Simulation summary

r2SCAN+rVV10 run on LiBeAs (P4/nmm), (001) surface finished: E_vac − E_VBM = 3.27 eV
DFT-r2SCAN run on orthorhombic Pd2PtCu (Cmmm) finished: average volume per atom = 14.3 Å^3/atom
QSGW with the vertex run on β-Ca3Al2N4 finished: bandgap E_g (QSGW + vertex) = 5.08 eV, minimum direct band gap from QSGW with vertex corrections = 5.08 eV
an optimally tuned hybrid (PBE-based) run on Ca2Ta2O7 (P21) finished: optimally tuned α_SR = 27.6 %, position variance ⟨r²⟩ − ⟨r⟩² of the tuning Wannier function = 1.09 Å²
DFT-r2SCAN run on hexagonal Mn6Si2B(20-21) surface (P-62m) finished: workfunction = 4.13 eV
DFT-HSE06 run on trigonal Sr3P6O6N8 (P-3) finished: computed minimum direct band gap = 6.02 eV
DFT-r2SCAN run on rhombohedral BaNb2O3(PO4)2 (R-3m) finished: bulk elastic modulus = 86 GPa
DFT-PBEsol run on PbZrO4 (I41/a) finished: computed minimum direct band gap = 1.57 eV
DFT-r2SCAN run on monoclinic MgSiAsP(010) surface (Cc) finished: specific surface energy = 0.81 J/m2
the RPA on the spins' coupling (on r2SCAN+U's orbitals) run on triclinic MnP4O11 (P-1) (remark: too small to rank the orders) finished: E_AFM − E_FM (RPA) = 0.0 meV per magnetic atom
DFT-r2SCAN run on hexagonal Zr2Ni17 (P63/mmc) finished: bulk elastic modulus = 206 GPa
HSEsol run on monoclinic Ga2S3 (Cc) finished: computed minimum direct band gap = 2.95 eV, density ρ = 3.67 g/cm^3, ΔE vs. competing phases = -30 meV/atom; vs measured: band gap 3.2 eV, density 3.7 g/cm³
r2SCAN+U run on O'3-NaNiO2 (C2/m) finished: bulk elastic modulus = 126 GPa; vs measured: bulk modulus 119.6 GPa (monoclinic Jahn-Teller distorted layered, 290 K, high-pressure neutron powder diffraction)
DFT-r2SCAN run on ThCr2Si2-type BaCo2As2 finished: formation energy = -0.63 eV/atom
r2SCAN+rVV10 run on tetragonal ordered HgSn0.5Si0.5As2 (I-4) finished: modulus of rigidity = 29 GPa, modulus of elasticity in tension = 75 GPa
PBEsol+DMFT at 600 K with a fixed double counting, paramagnetic run on tetragonal Zr4WC4 (I4/m) finished: DMFT gap in the paramagnetic phase = 0.0 eV, effective mass enhancement from dynamical mean-field theory = 1.04, Sommerfeld parameter γ per f.u. in dynamical mean-field theory (DMFT) = 8.9 mJ/(mol K²), largest DMFT instantaneous on-site magnetic moment (z component) = 1.70 μB, largest long-time local moment (z component, paramagnetic DMFT) = 0.08 μB